DFT results

r²SCAN predicts that ZnAl2GeAs4 (I-42m) has a volume per atom of 22.7 A^3/atom.
r²SCAN gives tetragonal Os$_{2}$ZnGa$_{2}$ (I4/mmm) a volume per atom of 13.9 A^3/atom.
r²SCAN gives triclinic CsMg$_{4}$Ga$_{4}$AlTe$_{12}$ (P1) a volume per atom of 34.1 A^3/atom.
r2SCAN+rVV10 gives B3 BeS a volume per atom of 14.3 A^3/atom.
r²SCAN gives hexagonal MnN (P6$_{3}$/mmc) a volume per atom of 9.2 A^3/atom.
r2SCAN+rVV10 gives rhombohedral ScIn$_{2}$W$_{2}$N$_{4}$ (R$\bar{3}$m) a volume per atom of 13.0 A^3/atom.
HSE predicts that NASICON-type MgTi$_{4}$(PO$_{4}$)$_{6}$ has a volume per atom of 12.5 A^3/atom.
r²SCAN predicts that hexagonal Mo$_{3}$Ge$_{2}$N$_{2}$ (P$\bar{6}$m2) has a volume per atom of 12.7 A^3/atom.
r2SCAN+U gives orthorhombic CrTiSbO$_{6}$ (Cmm2) a volume per atom of 10.7 A^3/atom.
r²SCAN predicts that monoclinic ordered MgGe$_{0.5}$Si$_{0.5}$N$_{2}$ (Pc) has a volume per atom of 11.2 A^3/atom.
r²SCAN predicts that Ba7LaTa15TcO48 (P3) has a volume per atom of 15.4 A^3/atom.
r2SCAN0 gives LiSr15(O2)16 (Cm) a volume per atom of 13.7 A^3/atom.
r2SCAN+rVV10 gives hexagonal Ti$_{2}$MoTe$_{2}$S$_{4}$ (P6$_{3}$/mmc) a volume per atom of 21.3 A^3/atom.
r²SCAN gives tetragonal ScIn$_{3}$(PO$_{4}$)$_{4}$ (P$\bar{4}$m2) a volume per atom of 10.9 A^3/atom.
r²SCAN predicts that monoclinic Hf$_{3}$TiN (C2/m) has a volume per atom of 17.6 A^3/atom.
r²SCAN gives orthorhombic LiTcO$_{4}$ (Cmcm) a volume per atom of 13.1 A^3/atom.
r²SCAN predicts that tetragonal UNi$_{4}$As$_{2}$ (P4$_{2}$/mnm) has a volume per atom of 14.0 A^3/atom.
r²SCAN gives rhombohedral Sn$_{5}$As$_{6}$ (R$\bar{3}$m) a volume per atom of 24.2 A^3/atom.
r2SCAN+rVV10 predicts that orthorhombic PdSeS (P2$_{1}$2$_{1}$2$_{1}$) has a volume per atom of 20.5 A^3/atom.
r²SCAN gives Fe5Sn3 (P63/mcm) a volume per atom of 16.6 A^3/atom.
r²SCAN predicts that cubic BaSrRhTaO$_{6}$ (F$\bar{4}$3m) has a volume per atom of 12.9 A^3/atom.
In experiments on K2SiO3 (P21/c), the volume is 16.80 Å³/atom (diffraction). r²SCAN predicts that K2SiO3 (Cmcm) (no spin) has a volume per atom of 16.5 A^3/atom.
r²SCAN predicts that Na2Y4SnSe2S6 (C2/m) has a volume per atom of 24.9 A^3/atom.
r2SCAN+U gives triclinic Sr39NdCu15HgO64 (#1) a volume per atom of 14.2 A^3/atom.
r²SCAN predicts that rhombohedral CuBe$_{3}$AlO$_{5}$ (R3m) has a volume per atom of 8.0 A^3/atom.
When GaPO4 (P3121) is measured, the volume is 12.74 Å³/atom (293 K, diffraction). HSE gives tetragonal GaPO$_{4}$ (I$\bar{4}$) a volume per atom of 15.4 A^3/atom.
r²SCAN predicts that cubic HfO (Fm$\bar{3}$m) has a volume per atom of 11.8 A^3/atom.
r²SCAN gives Nb4Mo10P7S14 (P321) a volume per atom of 18.2 A^3/atom.
r²SCAN predicts that CsTi2TaS6 (P63/mcm) has a volume per atom of 26.6 A^3/atom.
In the lab, ZnO (P63mc) shows a volume of 11.90 Å³/atom (293 K, diffraction). r²SCAN gives B3 ZnO a volume per atom of 11.8 A^3/atom.
r2SCAN+rVV10 predicts that hexagonal Ni$_{2}$Co$_{2}$Se$_{5}$ (P6$_{3}$/mmc) has a volume per atom of 16.2 A^3/atom.
r²SCAN predicts that monoclinic Sc$_{5}$ZrC$_{4}$ (C2/m) has a volume per atom of 15.7 A^3/atom.